Benchmark for Li2BaMg2Ge2 (R-3m)

### Lattice constant a
| source | value | notes |
|---|---|---|
| PBEsol | 4.563 Å | calculated |
| expt. | 4.607 Å | 298 K, diffraction |

### Volume
| source | value | notes |
|---|---|---|
| PBE | 23.06 Å³/atom | calculated |
| rev-vdW-DF2 | 22.62 Å³/atom | calculated |
| PET-OMAD-S (machine-learned potential) | 22.3 Å³/atom | calculated |
| LDA | 21.59 Å³/atom | calculated |
| r²SCAN+rVV10 | 22.58 Å³/atom | calculated |
| PBEsol | 22.27 Å³/atom | calculated |
| r2SCAN | 22.81 Å³/atom | calculated |
| SOGGA | 22.1 Å³/atom | calculated |
| HSE06 | 22.8 Å³/atom | calculated |
| expt. | 22.88 Å³/atom | 298 K, diffraction |

### Lattice constant c
| source | value | notes |
|---|---|---|
| PBEsol | 25.93 Å | calculated |
| expt. | 26.14 Å | 298 K, diffraction |